| compound | symmetry | case | theory | result | observed |
|---|---|---|---|---|---|
| orthorhombic Cu2MnSn | Cmcm | -0.75% (100) biaxial strain | SCAN | magnetic moment 1.00 μB/atom | unstrained Cu2MnSn (Fm-3m): saturation moment per atom 1.02 μB |
| orthorhombic InGa2PSb2 | Imm2 | uniaxial strain ∥ [100]: +0.8% | GGA-PBE | strain energy 0.416 meV per atom; axial stress under uniaxial loading (tensile positive) 0.576 GPa | - |
| GeS | - | two-dimensional (2D) nanosheet | HSE06@PBE | IP 5.52 eV | - |
| ScAs | Fm-3m | at 16 GPa | GGA-PBEsol | unit-cell parameter a 5.176 Å; crystal density 5.742 g/cm³; average nearest-neighbour interatomic distance 2.588 Å; mean distance d_avg of the 6 nearest atoms from the As site 2.588 Å | ScAs (NaCl type, Fm-3m) at ambient pressure: a = 5.46 Å |
| orthorhombic Rb2YTe2F | Cmmm | - | PET-MAD-S 1.6 (machine-learned potential) | polycrystalline shear modulus in the Voigt-Reuss-Hill approximation 13.37 GPa; aggregate Young's modulus Y (VRH) 35.69 GPa; Hill-averaged Poisson ratio 0.335; vL (polycrystal) 3.484 km s⁻¹; transverse sound velocity vt of the polycrystalline aggregate 1.738 km s⁻¹; Debye temperature (elastic) 180.3 K | - |
| trigonal HfZrTiN3 | P3m1 | - | SevenNet-l3i5 (machine-learned potential) | polycrystalline shear modulus in the Voigt-Reuss-Hill approximation 123.8 GPa; aggregate Young's modulus Y (VRH) 319.7 GPa; elastic tensor component C11 399.3 GPa; elastic tensor component C12 167.4 GPa; elastic tensor component C13 189.8 GPa; elastic tensor component C33 407.1 GPa | - |
| ScLuBiAlO6 | R3 | - | GGA-PBE | B0 147 GPa | - |
| orthorhombic NaLiAu2Ge2 | Imm2 | - | GGA-PBEsol | heat of formation -0.33 eV/atom | - |
| tetragonal Fe4PtNi3 | I4/mmm | - | PET-OMat-S (machine-learned potential) | B0 171 GPa | - |
| cubic Ba2ZrTiO6 | Fm-3m | - | PET-OMat-S+D3(BJ) (machine-learned potential) | atomic volume 13.8 Å^3/atom | - |
| A15 V3Pt | - | uniaxial strain ∥ [001]: +3% | PET-OMat-S (machine-learned potential) | atomic volume 14.1 Å^3/atom | unstrained V3Pt (Pm-3n): volume 13.89 Å³/atom (diffraction) |
| zinc-blende AlP | F-43m | - | GGA-PBE | conduction-band effective mass 0.33 m0 | - |
| trigonal Mg2ZnO3 | P-3m1 | -2.4% (0001) biaxial strain | GGA-PBEsol | atomic volume 9.1 Å^3/atom | - |
| PtSb | F-43m | - | PET-MAD-S 1.6 (machine-learned potential) | heat of formation -0.17 eV/atom | PtSb (P63/mmc): formation enthalpy -105 kJ/mol (298.15 K, direct synthesis calorimetry) |
| Zr6AlSiC4 | P-6m2 | - | GGA-PBE | crystal density 5.768 g/cm³; average nearest-neighbour interatomic distance 2.402 Å; unit-cell parameter a 3.338 Å; cell length c 19.40 Å; first-shell ⟨d⟩ at the Zr site 2.327 Å | - |
| Ir3AgCu4Al8 | Cm | +0.5% biaxial strain in the (100) plane | GGA-PBE | atomic volume 15.3 Å^3/atom | - |